| crystal | symmetry | case | method | remark | result | measured |
|---|---|---|---|---|---|---|
| SnNa2Se3 | Cc, No. 9 | - | r²SCAN+rVV10 | - | magnetic moment 0.00 μ_B/atom | - |
| H\|Si1Ge1Si2\|H at +3% strain with 15×10¹² electrons per cm² | - | - | VASP (PBE, rigid bands) | - | Stark-effect gap shift ΔE_g 21 meV; V_G 1.96 V; capacitive equivalent oxide thickness (CET) 1.78 nm | - |
| F-Si-Si(O)-H dimer structure at an applied strain of −1% | - | - | DFT-PBE | - | strain plus steric repulsion energy 1.29 eV per dimer; ionization potential 5.57 eV | - |
| YAlSi | Cmcm | - | DFT (r2SCAN) | - | volume per atom 19.6 Å³ per atom | volume 19.57 Å³/atom (diffraction) |
| GeO | Pnma, No. 62 | (100)-oriented surface | r²SCAN+rVV10 | - | E_vac − E_VBM (semilocal DFT) 5.00 eV; electron affinity at the semilocal level 3.48 eV | - |
| β-AuSe | - | - | r²SCAN+rVV10 | - | ρ 9.78 g/cm3; decomposition energy (negative if stable) -55 meV atom⁻¹; E_coh 3.35 eV atom⁻¹; density of states at the Fermi level 0.04 per eV per atom | - |
| Ta2Ti5C2N6 | C2/m, No. 12 | - | DFT (r2SCAN) | - | volume per atom 10.4 Å³ per atom | - |
| Pd2RbS2 | I4/mmm, No. 139 | (100)-oriented surface | DFT (r2SCAN) | - | surface energy per unit area 0.18 J/m² | - |
| Rh3ScC | Pm-3m, No. 221 | - | DFT (r2SCAN) | - | ρ 9.01 g/cm3; decomposition energy (negative if stable) 75 meV atom⁻¹; E_coh 6.14 eV atom⁻¹; density of states at the Fermi level 0.09 per eV per atom | - |
| ZrScO2Br2 | Pmm2, No. 25 | - | HSE06+D3 | - | E_form -2.65 eV atom⁻¹ | - |
| BeNH | P4/nmm | (001) surface | r²SCAN+rVV10 | - | surface energy per unit area 0.21 J/m² | - |
| Si: silicon with 1 B and 2 P added, and 2 Si removed, in charge state +1, structure 4b28d8 | - | - | Our DFT code (PBEsol) | - | net change in energy since the start -0.28 eV | - |
| Na2BaMgV2O8 | P-3m1 | - | PBE0 | - | magnetic moment 0.00 μ_B/atom | - |
| RuY2Li | Fm-3m, No. 225 | (111)-oriented surface | r²SCAN+rVV10 | - | surface energy per unit area 1.22 J/m² | - |
| La2ThN3 | I4/mmm | (001) surface | DFT-PBE | - | surface energy per unit area 0.49 J/m² | - |
| Pt2IrMg | P4/mmm, No. 123 | (101)-oriented surface | DFT (r2SCAN) | - | surface energy per unit area 1.99 J/m² | - |
| silicon–germanium with 10% germanium content, grown at 425 °C and doped with gallium to 10^19.45 atoms/cm³ | - | - | Our DFT code (r²SCAN) | - | base-10 logarithm of the hole concentration per cm³ 19.45; acceptor binding energy 0.0367 eV; supersaturation expressed as a chemical potential difference 0.129 eV | - |
| LaSi2P2N7 | Pmn21, No. 31 | - | hybrid DFT (HSE06) | - | calculated band-gap energy 5.08 eV | - |
| VNaN2 | I-42d, No. 122 | - | DFT-PBEsol | - | ρ 3.15 g/cm3 | - |
| CsNO2 | Cmcm, No. 63 | - | r²SCAN+rVV10 | - | volume per atom 20.0 Å³ per atom | - |
| Al2PtIr4Zr | P4/mmm, No. 123 | - | DFT (r2SCAN) | - | magnetic moment 0.00 μ_B/atom | - |
| AlSb grown at 900 °C (anion share 1) with Mg at a doping level of 10^19.3 cm⁻³ | - | - | VASP (PBEsol with hybrid band edges) | - | base-10 logarithm of the hole concentration per cm³ 19.23; decimal logarithm of the solubility in atoms per cubic centimetre 19.51; supersaturation expressed as a chemical potential difference -0.0654 eV | - |
| CuScSe2 | C2/m | interstitial H | the study of a defect (r²SCAN, against HSE06's band edges) | - | E_form (mid-gap Fermi level, growth conditions favoring the defect) 1.98 eV; E_f(H_i⁺) at the VBM referenced to H2(g) 1.21 eV | - |
| VNi | P4/mmm | - | DFT-PBE | - | E_form -0.19 eV atom⁻¹ | - |
| ilmenite-type TiMgO3 | - | - | DD-r²SCANH | - | calculated band-gap energy 6.19 eV | band gap 3.7 eV (geikielite) |
| SmTcIrP2 | P4/nmm | - | DFT (LDA) | 4f moments left out | magnetic moment 0.00 μ_B/atom | - |
| RhYSb | F-43m, No. 216 | (110)-oriented surface | DFT (r2SCAN) | - | work function φ 3.54 eV | - |
| Si–Si(NH) dimer bearing HS– (left) and –OCH3 (right) groups and subjected to −1% strain | - | - | r²SCAN ΔSCF with a full core hole | - | ΔBE(O 1s) -0.13 eV; Si 2p binding energy shift of the left atom 0.55 eV | - |
| VYSi | P4/nmm, No. 129 | (001)-oriented surface | DFT (r2SCAN) | - | surface energy per unit area 0.84 J/m² | - |
| L10 NiFe | - | - | DFT (r2SCAN) | - | maximum atomic magnetic moment μ_max 2.95 μ_B; spontaneous magnetization 1.84 T; absolute spin polarisation at the Fermi level 55 %; FM stabilisation energy against the most favourable competing order 137 meV per magnetic atom | NiFe (Fm-3m): saturation magnetisation 1.6 T (300 K, saturation flux density, quasi-static); NiFe (alloy, Fm-3m): ordered moment 2.6 μB (for Fe, neutron diffuse scattering) |
| KInClF3 | Cmcm | (010) surface | r²SCAN+rVV10 | - | electron affinity at the semilocal level 2.97 eV; E_vac − E_VBM (semilocal DFT) 7.76 eV | - |
| O3-CoNaO2 | - | (10-14)-oriented surface, spin-unpolarized | DFT (r2SCAN) | - | ionisation energy 3.71 eV | - |